DFT results

- beta-trisilicon tetranitride: revPBE enthalpy of formation -1.02 eV/atom; vs lab value: formation enthalpy -828 kJ/mol (powder, 298.15 K, fluorine combustion calorimetry)
- cubic potassium silicofluoride [Fm-3m], -1.6% uniaxial strain along [001]: GGA-PBE (remark: without LO-TO splitting) highest phonon wavenumber at q = 0 (without LO–TO splitting) 705 1/cm; vs lab value: unstrained K2SiF6 (Fm-3m): highest zone-centre phonon 740 cm⁻¹ (powder, infrared absorption in Nujol mull)
- TlCoCr2 [Fm-3m]: optB86b-vdW volume per atom 15.0 Å3/atom
- Al2IrCo [P4/mmm]: GGA-PBE enthalpy of formation -0.78 eV/atom
- SnGeBi2Te5 [P1], P1 order with 44% unlike pairs: HSE (remark: doubtful: it includes the strain energy of another functional's geometry) energy relative to the Cm ordering -0.632 meV/atom
- SnHfO4 [P-42_1m]: r²SCAN CBM effective mass 0.43 m0
- GaInSc2Se6 [R3], +3% biaxial strain in the (0001) plane: HSE calculated band gap Eg 1.40 eV
- WTeSO9 [P3m1]: LAK (remark: doubtful) mean density of states in a window of roughly ±0.4 eV centred on EF 0.049 states/eV per atom
- Mo2W2S3Se5 [P3m1]: HSE06@PBE calculated direct band gap 1.764 eV
- β-disodium disulfide, +1% uniaxial strain along [0001], other dimensions held: GW (G0W0 from PBE) calculated direct band gap 2.831 eV
- matlockite PbFCl, -2.25% biaxial strain in the (001) plane: GGA-PBE calculated direct band gap 3.515 eV; vs lab value: unstrained PbFCl (P4/nmm): optical gap 4.59 eV (single crystal, transmission edge)
- Cu2Ni2Ru [I4/mmm]: GGA-PBE (remark: doubtful: it includes the strain energy of another functional's geometry) enthalpy of formation 0.19 eV/atom
- WCrO6 [P4/mmm], at 6 GPa: PET-OMat-S (machine-learned potential) volume per atom 13.3 Å3/atom
- rock-salt InP [Fm-3m]: PET-MAD-S 1.6 (machine-learned potential) G_Hill 49.52 GPa, E_VRH 122.7 GPa, elastic tensor component C11 158.2 GPa, elastic tensor component C12 38.41 GPa, elastic tensor component C44 43.60 GPa; vs lab value: InP (F-43m): shear modulus 34.3 GPa (isotropic average of measured elastic constants), Young's modulus 89 GPa
- RhNiCu [P3m1], on the lattice of CoNiCu: r²SCAN mean density of states in a window of roughly ±0.2 eV centred on EF 0.752 states/eV per atom, average band velocity magnitude at EF 4.286 10⁵ m/s, degree of spin polarisation around EF -37.77 %, maximum site-projected spin moment 0.713 μB
- SnTiSi2O8 [P3], at 4.5 GPa: r²SCAN calculated direct band gap 4.380 eV
- SnSi4CGe4 [Cm]: GGA-PBEsol enthalpy of formation 0.19 eV/atom
- SrHfO3 (strontium hafnium oxide) [Imma]: GGA-PBE calculated band gap Eg 4.00 eV; vs lab value: SrHfO3 (cubic perovskite, Pm-3m): band gap 6.1 eV
- Al2GaP2Sb [Imm2], on the lattice of GaAl2P2As: GGA-PBEsol nearest-neighbor distance averaged over all atoms 2.364 Å, mean bond length between the Sb site and its 4 nearest neighbours 2.531 Å
- Mo2W3 [Fmmm], -2.4% biaxial strain in the (100) plane: GGA-PBEsol volume per atom 15.1 Å3/atom
- KS [P-62m]: PBEsol+D3 calculated direct band gap 1.689 eV
- BaSrZr2O6 [P4/mmm]: PET-OMAD-S (machine-learned potential) volume per atom 14.3 Å3/atom
- NbVO4 [Cmmm]: GGA-PBEsol mean density of states in a window of roughly ±0.2 eV centred on EF 0.564 states/eV per atom, degree of spin polarisation around EF 82.44 %
- NiPdIr2Si4 [Pm]: rev-vdW-DF2 mean density of states in a window of roughly ±0.2 eV centred on EF 0.268 states/eV per atom
- VS (vanadium(II) sulfide) [P-6m2]: LDA volume per atom 12.5 Å3/atom; vs lab value: VS (P63/mmc): volume 14.21 Å³/atom (diffraction)
- GeSiN2O [Cc], +1.5% biaxial strain in the (010) plane: GGA-PBEsol CBM effective mass 0.42 m0
- InAlPAs [Pmm2], +1.5% biaxial strain in the (001) plane, other dimensions held: GW (G0W0 from PBE) calculated direct band gap 1.576 eV
- SnSi5Ge6 [Cm], +1% uniaxial strain along [010], other dimensions held: GFN1-xTB (tight binding) (remark: doubtful: the gap is so narrow that the bands may be inverted) hole effective mass (harmonic mean over directions) 0.194 m0
- AlGa2BN4 [Cm]: PET-OMAD-S (machine-learned potential) volume per atom 9.7 Å3/atom
- AlGaP2 [P3m1]: PBE+D3(BJ) CBM effective mass 0.29 m0
- CuSn4 [Ccce], +2% biaxial strain in the (001) plane, other dimensions held: GGA-PBE elastic strain energy 6.214 meV/atom, average in-plane stress (tensile positive) 2.170 GPa
- MnP-type FeAs [Pnma], +1.2% biaxial strain in the (010) plane: WC (remark: doubtful) mean density of states in a window of roughly ±0.2 eV centred on EF 0.259 states/eV per atom